Computed values

Na3TaSe4 in I-42m; PBEsol; V/N 31.8 A^3/atom
Ba₂CdSeO₆ in Fm3̄m; PBEsol; V/N 13.5 A^3/atom
AgIn₂NiBi₂ in F222; r2SCAN; V/N 22.6 A^3/atom
Si₂SO₃ in C2; PBEsol; V/N 16.7 A^3/atom
LaY₃Ag₂ in P4/mmm; MACE-MPA-0 (machine-learned potential); V/N 27.8 A^3/atom
TiV₂C in Cmcm; PET-OMat-S (machine-learned potential); V/N 11.6 A^3/atom
PbGe₃Si₆ in Imm2; r2SCAN; V/N 22.5 A^3/atom
WAlO4 in Cmmm, +2.4% biaxial strain in the (010) plane; mBEEF; V/N 10.2 A^3/atom; vs experiment: unstrained WAlO4 (C2/m): volume 9.78 Å³/atom (diffraction)
HgZn₄S₄Te in R3m; r2SCAN+rVV10; V/N 22.2 A^3/atom
ScTi₃ in P6₃/mmc; BEEF-vdW; V/N 18.7 A^3/atom
L12-ordered Fe₃Pt, -2.4% equibiaxial strain in (110); PBEsol; V/N 12.1 A^3/atom; vs experiment: unstrained Fe3Pt (Pm-3m): volume 12.97 Å³/atom (diffraction)
WRu2Cu in Pmmm; SOGGA11; V/N 14.1 A^3/atom
L12 niobium trialuminide; SevenNet-l3i5 (machine-learned potential); V/N 16.1 A^3/atom
half-Heusler lithium magnesium nitride; PBEsol; V/N 10.2 A^3/atom
Pt₅Sn in P1̄; HSEsol; V/N 15.5 A^3/atom
WPt₅ in P6̄2m, +3% strain applied along the [11̄00] axis; OFR2; V/N 15.3 A^3/atom